Calculations on Bi2MgS4 (space group Fd-3m) with r2SCAN+rVV10 yield a net magnetization of 0.00 μB per atom.
With r2SCAN, we obtain for the (10-3) surface of YTa3N6 (space group P21/m) a surface energy γ of 1.12 J m-2.
Calculations on the (110) facet of Ta5Cr2C5 (space group I4/mmm) with r2SCAN yield an E_vac − E_F of 3.94 eV.
With r2SCAN+rVV10, we obtain for the (20-1) facet of protactinium oxytribromide (PaOBr3) (space group C2/m) a surface energy γ of 0.10 J m-2.
Calculations on Cu3Nb4O12 (space group Im-3) with r2SCAN yield an incompressibility of 222 GPa.
With HSE06, we obtain for CdSb2O6 (space group P2) a calculated minimum direct band gap of 2.51 eV and a calculated fundamental gap including spin–orbit effects of 2.43 eV. In the lab, CdSb2O6 (P-31m) shows a band gap of 3.48 eV (powder, diffuse reflectance).
With r2SCAN+U, we obtain for Mg15V2O18 (space group C2/m) (remark: the magnetic order is undecided) a site magnetic moment (max.) of 1.51 μB, a spontaneous magnetization of 0.00 T and a ferromagnetic stabilization energy relative to the lowest competing magnetic order of 0.0 meV per magnetic atom.
With r2SCAN, we obtain for Zn3(BO3)2 (space group Pnnm) a crystal density of 5.00 g/cm3, an energy relative to competing phases of 63 meV atom⁻¹ and a cohesive energy (E_coh) of 5.12 eV atom⁻¹.
Calculations on MgCo2Ga4Ge (space group P2) with rev-vdW-DF2 yield a net magnetization of 0.00 μB per atom.
Calculations on SrNiSi (space group P213) with r2SCAN yield a volume per atom of 20.7 A^3/atom.
Calculations on the (311) facet of Ac2BiO2 (space group Cmce) with r2SCAN (remark: perhaps lowered by a distortion) yield a surface energy γ of 0.74 J m-2.
With r2SCAN, we obtain for the (101) facet of La3SmNi4 (space group Pm) (no spin) a surface energy γ of 0.94 J m-2.
Calculations on LiCu3Ti2O6 (space group C2/m) with r2SCAN yield an E_f of -2.16 eV atom⁻¹.
With HSE06, we obtain for BeSi2CN2 (space group Cmc21) an E_f of -0.92 eV atom⁻¹.
With RPBE, we obtain for the (031) surface of MoPt2-type VPt2 (space group Immm) an adsorption energy of atomic carbon at the GGA-RPBE level of 2.05 eV.
With PBE0, we obtain for Li4CuGa2SbS8 (space group P-42m) a volume per atom of 20.2 A^3/atom.
Calculations on PdAlO4 (space group Cmmm) with r2SCAN yield a site magnetic moment (max.) of 0.18 μB, a spontaneous magnetization of 0.17 T, a magnitude of the spin polarisation of the Fermi-level density of states of 62 % and a ferromagnetic stabilization energy relative to the lowest competing magnetic order of 5 meV per magnetic atom.
With r2SCAN+rVV10, we obtain for CsBa4Ge5 (space group Cmcm) an E_f of -0.63 eV atom⁻¹.
Calculations on Nb2RePtB5 (space group P-3m1) with r2SCAN yield an incompressibility of 288 GPa.
Calculations on silica (SiO2) (space group R-3c) with r2SCAN yield an incompressibility of 130 GPa. In the lab, SiO2 (amorphous) shows a bulk modulus of 38 GPa (293 K).
With r2SCAN, we obtain for copper dissolved at low concentration in Re25Co3B12 (space group Pm) a ΔH_sol(Cu) of 0.28 eV, an E_sol(Cu) at the solubility limit of 0.28 eV, a volume change per Cu solute atom of -3.1 Å3 and an excess of the dissolution enthalpy at saturation over its element-referenced value of 0.00 eV.
With r2SCAN, we obtain for CoRuAlSi (space group F-43m) an E_f of -0.59 eV atom⁻¹.
Calculations on CaHfSiO5 (space group C2/c) with a hybrid's calculation of manganese's light (HSE06 ΔSCF on r2SCAN+U's structure, scaled to measurement) yield a Mn²⁺ emission energy of 1.98 eV.
With r2SCAN, we obtain for BaHf6N9 (space group R-3) a shear modulus of 56 GPa and a Young's modulus (Y) of 144 GPa.